Task: estimate the HSE06 result for O6Os2Sr [R32].
Answer: computed band gap 1.7 eV

Q: What does r2SCAN give for Er2RhSi2 [C2/m] (remark: 4f levels left out)?
A: The computed band gap is 0.0 eV.

Q: What does GW (G₀W₀@HSE06) give for Cd12Na2S13Se2 [P1] (start: HSE06)?
A: The computed band gap is 2.0 eV.

Task: estimate the r2SCAN result for Ba2HfOS3 [I4/mmm].
Answer: computed band gap 2.5 eV

Q: What does HSE06 give for Mn2O8Si3 [P-1]?
A: The computed band gap is 4.8 eV.

Task: estimate the HSE06 result for GeO6Tc2 [C2/m].
Answer: computed band gap 2.9 eV

Q: What does PBE0 give for Li2BaCl4 [I422]?
A: The computed band gap is 7.4 eV.

Q: What does HSE06 give for CsS2V [I4_122]?
A: The computed band gap is 1.1 eV.

Task: estimate the r2SCAN result for Al3Ga4H4K8MnO20 [P1].
Answer: computed band gap 0.5 eV

Q: What does r2SCAN+U give for FeO6Sr2Ta [P2_1/c]?
A: The computed band gap is 2.7 eV.
In experiments on FeO6Sr2Ta (alloy, Pnma), the band gap is 2.08 eV (nanostructure, diffuse reflectance).

Q: What does r2SCAN give for FeCo2Pd2Pt [Amm2]?
A: The computed band gap is 0.0 eV.

Q: What does r2SCAN give for ScZn11 [Pm-3m]?
A: The computed band gap is 0.0 eV.